Simulation summary

barium zincate (BaZnO₂) (#61) | r²SCAN+rVV10 | volume 16 Å³/atom; vs measured: BaZnO2 (P3121): volume = 16.84 Å³/atom (diffraction)
Ho2TcH6 (Fm-3m) | r2SCAN | volume 10 Å³/atom
chalcopyrite-type LiPN₂ | HSE06 | volume 9 Å³/atom; vs measured: volume = 9.31 Å³/atom (diffraction)
Zn₂W₃O₈ (#198) | r²SCAN+U | volume 12 Å³/atom